Computed values

We ran DFT (r2SCAN) on ScIrSi2 [#62] and found that its formation energy is -0.85 eV per atom.

We ran linear response in r2SCAN on Li5Sn [#191] and found that its electron-phonon coupling λ is 0.52.

We ran a photodiode's simulation (drift-diffusion, with HSE06's gap and carriers and r2SCAN+rVV10's spectrum) on CaB2C2 [I4/mcm] and found that its bandwidth-efficiency product is 0.00 GHz and its quantum efficiency at 850 nm is 0.00 %.

When Nb2Se(001) [#12] is calculated with DFT (r2SCAN), the surface energy is 0.68 J/m².

We ran DFT (r2SCAN) on Hf3Zn3N [#227] and found that its width of the hyperbolic range of photon energy is 0.00 eV, its chroma C* is 6, its lightness L* is 76, its redness a* is 0.00, its yellowness b* is 6 and its least plasma energy over polarisations is 2.02 eV.

We ran DFT (r2SCAN) on HgCd2S3(101) [#9] and found that its surface energy is 0.39 J/m².

When NiGaSn [#216] is calculated with DFT (r2SCAN), the magnetic moment is 0.00 μB per atom.

We ran r2SCAN+rVV10 on InSnBi [#62] and found that its spin polarisation of the current, negative for the minority spin is 0.00 %, its root-mean-square Fermi velocity is 8.95 10⁵ m/s, its lowest plasma frequency of any direction is 5.40 eV, its resistivity times mean free path is 13.0 10⁻¹⁶ Ω m², its resistivity times mean free path, along the best axis is 10.6 10⁻¹⁶ Ω m² and its resistivity times mean free path, along the worst axis is 16.1 10⁻¹⁶ Ω m².

We ran DFT (r2SCAN) on Ta2Pd3Se8 [Pbam] and found that its lattice thermal conductivity along a at 300 K by the Boltzmann equation in r2SCAN is 2.71 W/(m K), its lattice thermal conductivity along b at 300 K by the Boltzmann equation in r2SCAN is 1.73 W/(m K), its lattice thermal conductivity along c at 300 K by the Boltzmann equation in r2SCAN is 20.13 W/(m K), its free path beyond which half of the heat is carried at 300 K by the Boltzmann equation in r2SCAN is 85.9 nm, its mean lattice thermal conductivity with one isotope of each element at 300 K by the Boltzmann equation in r2SCAN is 8.47 W/(m K) and its share of the heat-carrying phonons' scattering that is by four-phonon collisions at 300 K by the Boltzmann equation in r2SCAN is 7.0 %.

We ran DFT (r2SCAN) on La2Ni4CuSb3 [#115] and found that its magnetic moment is 0.00 μB per atom.

We ran DFT (r2SCAN) on CaCdSi2P4(100) [#82] and found that its surface energy is 0.82 J/m².

We ran DFT (r2SCAN) on Ta3Se [#129] and found that its width of the hyperbolic range of photon energy is 0.00 eV, its chroma C* is 9, its lightness L* is 74, its redness a* is 2, its yellowness b* is 8 and its least plasma energy over polarisations is 1.86 eV.

We ran a fit to the RPA's screening (on r2SCAN's bands) on MgCdZn2Se4 [I-4] and found that its inverse range of the screening is 1.19 Å⁻¹.

We ran r2SCAN+rVV10 on Cu2MgSiSe2S2 [C2] and found that its volume is 19.9 Å³ per atom.

We ran hybrid DFT (HSE06) on alpha-potassium holmium tungstate and found that its electronic permittivity is 3.82, its lowest optical vibration at Γ is 66 cm⁻¹ and its highest vibration at Γ, with the longitudinal shift is 968 cm⁻¹.

When Tc2Fe3Si [#141] is calculated with r2SCAN, for the best-conducting or the mean polarisation (remark: above a zero of ε1 at 0.38 eV that is too damped to count), the energy of the lowest plasmon for the best-conducting or the mean polarisation is 19.74 eV.

When Rb2HfTe3O12 [R-3m] (temperature: 300) is calculated with DFT (r2SCAN), the lattice thermal conductivity in its best direction at 300 K by the Boltzmann equation in r2SCAN is 2.64 W/(m K), the mean lattice thermal conductivity with one isotope of each element at 300 K by the Boltzmann equation in r2SCAN is 2.40 W/(m K), the share of the heat-carrying phonons' scattering that is by four-phonon collisions at 300 K by the Boltzmann equation in r2SCAN is 23.6 %, the free path beyond which half of the heat is carried at 300 K by the Boltzmann equation in r2SCAN is 5.2 nm, the lattice thermal conductivity along a at 300 K by the Boltzmann equation in r2SCAN is 2.64 W/(m K) and the lattice thermal conductivity along b at 300 K by the Boltzmann equation in r2SCAN is 2.64 W/(m K).

When B1 zirconium mononitride is calculated with DFT (r2SCAN), the resistivity at 300 K of a square wire 8 nm wide in r2SCAN, with any correction for spin-orbit coupling is 20.8 μΩ cm, the Drude lifetime of the electrons at 300 K is 4.27 fs, the phonon-limited resistivity at 77 K by Ziman's formula in r2SCAN, with any correction for spin-orbit coupling is 1.39 μΩ cm, the plasma energy in r2SCAN is 8.90 eV, the rise of the phonon-limited resistivity with temperature at 300 K in r2SCAN, with any correction for spin-orbit coupling is 0.421 % per K and the ratio of the highest to the lowest resistivity by direction in r2SCAN, with any correction for spin-orbit coupling is 1.00. Experimentally, ZrN (Fm-3m) has a plasma energy of 8.08 eV (film, Drude-Lorentz fit to a published dielectric function).

When Ga2AlTe3 [#12] is calculated with hybrid DFT (HSE06), the calculated least direct gap is 2.06 eV.

We ran DFT (r2SCAN) on BaCaMgP2 [#36] and found that its lattice thermal conductivity in its best direction at 300 K by the Boltzmann equation in r2SCAN is 3.64 W/(m K).

We ran PBEsol, with the gap widened to HSE06's on platinum(IV) sulfide (PtS2) [#166] and found that its electronic permittivity with the gap widened to HSE06's is 10.2 and its static permittivity with the gap widened to HSE06's is 10.9.

We ran r2SCANh on KTiTaO5 [Pnma] and found that its static dielectric constant is 18.5.

We ran DFT (r2SCAN) on TiSn2O4 [#135] and found that its electronic permittivity by r2SCAN is 6.48.

When K2Cu3Ge5O14 [P-1] is calculated with r2SCAN+U, the free path beyond which half of the heat is carried at 300 K by the Boltzmann equation in r2SCAN+U is 19.9 nm and the share of the heat-carrying phonons' scattering that is by four-phonon collisions at 300 K by the Boltzmann equation in r2SCAN+U is 18.0 %.

We ran DFT (r2SCAN) on Sb2TeBr [#166] and found that its electronic permittivity by r2SCAN is 15.25.

When Sc12Co6Al(411) [#204] is calculated with DFT (r2SCAN), the work function is 3.15 eV.

We ran DFT (r2SCAN) on wurtzite-stannite Cu2ZnGeS4 [Pmn21] and found that its lattice thermal conductivity along a at 300 K by the Boltzmann equation in r2SCAN is 8.85 W/(m K), its lattice thermal conductivity along b at 300 K by the Boltzmann equation in r2SCAN is 7.66 W/(m K), its lattice thermal conductivity along c at 300 K by the Boltzmann equation in r2SCAN is 9.23 W/(m K), its free path beyond which half of the heat is carried at 300 K by the Boltzmann equation in r2SCAN is 175.6 nm, its mean lattice thermal conductivity with one isotope of each element at 300 K by the Boltzmann equation in r2SCAN is 8.67 W/(m K) and its share of the heat-carrying phonons' scattering that is by four-phonon collisions at 300 K by the Boltzmann equation in r2SCAN is 13.0 %.

When PuPtP [P63/mmc] is calculated with DFT (r2SCAN), the formation energy is -1.33 eV per atom.

When HoBiS3 [#161] is calculated with DFT (r2SCAN) (remark: 4f levels left out), the calculated band gap is 2.16 eV.

We ran r2SCAN+U on SnV2O6 [C2/m] and found that its density is 5.57 g/cm³ and its energy above competing phases is 44 meV/atom.

We ran r2SCAN+U on NaCrGe2O6 [#15] and found that its volume is 11.4 Å³ per atom. Experiment gives it a volume of 11.41 Å³/atom (295 K, diffraction).

When Li3AgGe [Cmcm] is calculated with r2SCAN+rVV10, the density is 4.40 g/cm³, the energy above competing phases is 20 meV/atom, the cohesive energy is 2.71 eV/atom and the states at Fermi level is 0.29 per eV per atom.